Computed values

Task: estimate the PBEsol result for intermetallic MnPtCu2 (P4/mmm, No. 123).
Answer: magnetization M 1.1 Bohr magnetons per atom

Q: What does r2SCAN give for Co3Ni9O16 (P-4m2)?
A: The magnetization M is 0.1 Bohr magnetons per atom.

Task: estimate the LDA result for RuAl3Co2 (P3m1).
Answer: magnetization M 0.5 Bohr magnetons per atom

Q: What does PBEsol give for intermetallic Ru3Co3Ni (I4mm, No. 107)?
A: The magnetization M is 0.5 Bohr magnetons per atom.

Task: estimate the r2SCAN+rVV10 result for Na3MnCl5 (I4/mcm).
Answer: magnetization M 0.6 Bohr magnetons per atom

Q: What does HSE12 give for the manganese nitride MnN (I4/mmm, No. 139) ((001)-plane biaxial strain: +1%)?
A: The magnetization M is 0.0 Bohr magnetons per atom.

Q: What does PBEsol give for Cs2KMoCl6 (Fm-3m)?
A: The magnetization M is 0.3 Bohr magnetons per atom.

Q: What does PBEsol give for Mn2OsSi (F-43m)?
A: The magnetization M is 0.5 Bohr magnetons per atom.

Task: estimate the mBEEF result for VHf3S4Te4 (P3m1) (+2.4% shear strain between [11-20] and [0001]).
Answer: magnetization M 0.1 Bohr magnetons per atom

Task: estimate the BEEF-vdW result for BaGd2NiO5 (Immm).
Answer: magnetization M 1.8 Bohr magnetons per atom

Q: What does r2SCAN+SOC give for B2 MnPd (Pm-3m, No. 221) (remark: not the ground state)?
A: The magnetization M is 2.3 Bohr magnetons per atom.

Task: estimate the PBEsol result for Co2Ni3Pd3 (P2/m) (+1% uniaxial strain along [010]).
Answer: magnetization M 0.8 Bohr magnetons per atom

Q: What does MS-B86bl give for intermetallic CrIrPd6 (P4/mmm, No. 123) (remark: doubtful)?
A: The magnetization M is 0.3 Bohr magnetons per atom.

Task: estimate the HSE06 result for the cesium potassium manganese selenide CsK2MnSe4 (I-42m, No. 121) (↑↑↓).
Answer: magnetization M 0.1 Bohr magnetons per atom

Q: What does HSE06+D3(BJ) give for the manganese iodide MnI2 (C2/m, No. 12) (at the lattice parameters of MnAt2)?
A: The magnetization M is 0.0 Bohr magnetons per atom.

Task: estimate the LDA+U result for LaNiO6I (P312, No. 149).
Answer: magnetization M 0.2 Bohr magnetons per atom

Q: What does TPSS give for Fe2Rh5Pt (I4/mmm)?
A: The magnetization M is 1.0 Bohr magnetons per atom.

Task: estimate the optB86b-vdW result for intermetallic Fe3CoMnNi (P4mm, No. 99).
Answer: magnetization M 1.8 Bohr magnetons per atom

Q: What does PBEsol give for the gadolinium nickel silicide GdNiSi (I41md, No. 109)?
A: The magnetization M is 2.4 Bohr magnetons per atom.

Q: What does r2SCAN give for BiNiO3 (Imma)?
A: The magnetization M is 0.2 Bohr magnetons per atom.

Q: What does r2SCAN give for Mn2FePtPd2 (P4mm) (+3% uniaxial strain along [110], other dimensions held) (remark: not the ground state)?
A: The magnetization M is 2.1 Bohr magnetons per atom.

Q: What does PBEsol give for the strontium hafnium iron oxide Sr2HfFeO6 (Fm-3m, No. 225)?
A: The magnetization M is 0.2 Bohr magnetons per atom.

As measured, Fe3Al0.5Si0.5 (alloy) has a saturation moment per atom of 1.38 μB (10 K, spontaneous magnetisation, vibrating sample magnetometer).
Task: estimate the r2SCAN-L result for the iron aluminum silicide Fe6AlSi (P4/mmm, No. 123).
Answer: magnetization M 1.7 Bohr magnetons per atom

Task: estimate the HSE06 result for corundum-type V2O3 (R-3c, No. 167) (under uniaxial strain of +1% in the [11-20] direction).
Answer: magnetization M 0.8 Bohr magnetons per atom

Q: What does HSE06 give for the nickel iron selenide NiFe2Se4 (C2/m, No. 12) ((001)-plane biaxial strain: -2.25%)?
A: The magnetization M is 0.7 Bohr magnetons per atom.

Q: What does TM give for MnCr2SnSe6 (R3) (on the lattice of MnCr2GeSe6)?
A: The magnetization M is 1.1 Bohr magnetons per atom.

Task: estimate the SCAN result for Hf2CoIn (P4/mmm).
Answer: magnetization M 0.3 Bohr magnetons per atom

Task: estimate the r2SCAN result for the manganese boride Mn3B4 (Immm, No. 71) ((010)-plane biaxial strain: +1%).
Answer: magnetization M 1.0 Bohr magnetons per atom

Experiment gives unstrained Co0.25Ni0.75 (alloy, fcc, Fm-3m) a saturation moment per atom of 0.876 μB (298 K).
Task: estimate the N12 result for intermetallic CoNi3 (P-6m2, No. 187) ((0001)-plane biaxial strain: +1%).
Answer: magnetization M 0.8 Bohr magnetons per atom

Task: estimate the PBEsol result for LaRh2O6 (P-31m) (+1.2% biaxial strain in the (10-10) plane).
Answer: magnetization M 0.3 Bohr magnetons per atom

Experimentally, VPt3 (I4/mmm) has a saturation moment per atom of 0.025 μB (4.2 K, high-field magnetization to 150 kOe).
Q: What does r2SCAN give for D022 VPt3 (I4/mmm, No. 139)?
A: The magnetization M is 0.3 Bohr magnetons per atom.

Q: What does PBEsol give for Ba2SrRuS6 (I4/m)?
A: The magnetization M is 0.0 Bohr magnetons per atom.